Crystal & Symmetry & Case & Method & Remark & Result & experimental value \\
\hline
ordered Mg₀.₅Cd₀.₅Se & Amm2, no. 38 & +1% biaxial strain in the (100) plane, other dimensions held & SOGGA & - & calculated energy band gap 1.41 eV & - \\
FePd₇ & Fm-3m, no. 225 & +2.25% biaxial strain in the (110) plane & SevenNet-0 (machine-learned potential) & - & strain energy E_s 10.93 meV per atom; average in-plane normal stress (+ tensile, − compressive) 5.022 GPa & - \\
Ti₂O & P4₂/mnm, no. 136 & on the lattice of Zr2O & WC & - & density of states within about 0.2 eV of the Fermi energy 0.961 states/eV per atom & - \\
La₅Si₂O₁₂ & C2/m, no. 12 & - & PBEsol & - & heat of formation -3.15 eV/atom & - \\
H₂Ca₂O₃ & P-3m1, no. 164 & - & HSE06 & - & calculated energy band gap 5.66 eV & - \\
BaSnO₃ & R-3, no. 148 & at 10 GPa & HSE06 & - & calculated smallest valence-to-conduction band gap at the same k-point 5.240 eV & BaSnO3 (cubic perovskite, Pm-3m) at ambient pressure: smallest direct gap 3.1 eV (single crystal, optical transmission) \\
Fe₂Si & P-3m1, no. 164 & -0.8% uniaxial strain along [0001] & PBEsol+DMFT & - & maximum dynamically screened moment of a d shell in the paramagnetic state 2.296 Bohr magnetons; largest instantaneous d-electron local moment 2.569 Bohr magnetons & - \\
CsLiZnTe₂ & I-4m2, no. 119 & - & PBEsol & - & heat of formation -0.87 eV/atom & - \\
Cu₃Al & P6₃/mmc, no. 194 & -0.75% biaxial strain in the (10-10) plane & PBEsol & - & density of states within about 0.2 eV of the Fermi energy 0.312 states/eV per atom; strain energy E_s 0.969 meV per atom; average in-plane normal stress (+ tensile, − compressive) -1.708 GPa & - \\
Mg3Ag2P2S & P4/mmm & - & PBEsol & - & heat of formation -0.51 eV/atom & - \\
NaCd₂GaO₄ & I-42m, no. 121 & - & MACE-MPA-0 (machine-learned potential) & - & stiffness matrix element C44 42.51 GPa; ν_VRH 0.360; longitudinal wave speed c_L in a polycrystal 4.597 km s⁻¹; S-wave velocity of the polycrystalline material 2.152 km s⁻¹; θ_D from the mean sound velocity 290.7 K & - \\
In₄Ga₂AlAs₇ & C2, no. 5 & +1.6% biaxial strain in the (001) plane, other dimensions held & HSE06 & - & calculated smallest valence-to-conduction band gap at the same k-point 0.656 eV; strain energy E_s 6.042 meV per atom; average in-plane normal stress (+ tensile, − compressive) 2.244 GPa & - \\
Mg₆MnO₈ & Fm-3m, no. 225 & - & PBEsol & - & unit-cell parameter a 8.365 Å; crystal density 3.730 g/cm³; mean NN distance 2.007 Å; shortest bond length from O to its first coordination sphere 1.911 Å; longest O–neighbour distance in the first coordination sphere 2.099 Å & a = 8.381 Å (ordered defect rock salt, cubic) \\
VCo₂Pt & P4/mmm, no. 123 & - & r2SCAN & doubtful & longitudinal wave speed c_L in a polycrystal 5.522 km s⁻¹; S-wave velocity of the polycrystalline material 3.284 km s⁻¹; θ_D from the mean sound velocity 467.4 K & - \\
mu-Fe₇Mo₆ & - & - & mBEEF & doubtful: it includes the strain energy of another functional's geometry & heat of formation 0.11 eV/atom & - \\
Ruddlesden-Popper Sr₂SnO₄ & I4/mmm, no. 139 & - & HSE06 & - & unit-cell parameter a 4.060 Å; c-axis length 12.61 Å; crystal density 5.719 g/cm³; mean NN distance 2.144 Å; shortest bond length from Sn to its first coordination sphere 2.030 Å; longest Sn–neighbour distance in the first coordination sphere 2.057 Å & a = 4.037, c = 12.53 Å (K2MgF4 type) \\